First-principles data

r²SCAN run on Ti2SiGe [P2/m] finished: formation energy = -0.50 eV per atom
GGA-PBEsol run on Au3Pd [Pmm2] finished: formation energy = -0.05 eV per atom; vs expt.: Au3Pd (alloy, Fm-3m): formation enthalpy -32 kJ/mol (298 K, direct reaction calorimetry)